wurtzite indium nitride in P6_3mc, (11-20) face, 5.3 Å slab
functional: vdW-DF-cx
remark: doubtful: it includes the strain energy of another functional's geometry
surface energy per unit area: 1.60 J/m^2

Ta2VC3 in Immm, (010) face, 4.4 Å slab
functional: r²SCAN
surface energy per unit area: 1.72 J/m^2

chalcopyrite ZnSiP2 in I-42d
functional: MACE-MPA-0 (machine-learned potential)
single-crystal elastic constant C44: 57.35 GPa

hcp silver in P6_3/mmc, (10-10) face, 14.9 Å slab
functional: r²SCAN
remark: doubtful: it includes the strain energy of another functional's geometry
surface energy per unit area: 0.91 J/m^2
lab value: Ag (Fm-3m): mean surface energy = 1.1 J/m² (at the melting point)

Li2Mo6P3Cl3 in Pm, sheet, 1 layer
functional: LDA
remark: doubtful
valence band maximum below the vacuum level: 4.25 eV

Fe2CoO3, (001) slab, approx. thickness 13 Å, Sn instead of the outermost Fe
functional: PBE+U
net spin moment: 1.17 μB/atom

fcc lanthanum in Fm-3m, (001) face, 15.4 Å slab
functional: r²SCAN
work function: 2.70 eV
lab value: La (α, hexagonal, P63/mmc): work function = 3.5 eV

ordered CuTe0.5Se0.5 in P-6m2, (11-20) face, 6.1 Å slab
functional: GGA-PBEsol
computed band gap: 0.00 eV

MnBi2Te4, aluminum substitutional on manganese in a sheet, 1/4 substitution
functional: GGA-PBE
work function: 4.21 eV

Si6C5Ge in Pmm2, neutral carbon on the silicon site (site 2 of 4), supercell size: 48 atoms, reference: pure elements
functional: PET-MAD-S 1.6 (machine-learned potential)
defect formation enthalpy ΔH_f: 2.72 eV

zirconium germanate in I-4m2, (100) face, 7.7 Å slab
functional: GGA-PBEsol
CBM depth below vacuum: 3.99 eV

hcp Sr in P63/mmc
functional: SevenNet-l3i5 (machine-learned potential)
V/N: 55.0 Å^3/atom
lab value: Sr (Fm-3m): volume = 56.32 Å³/atom (diffraction)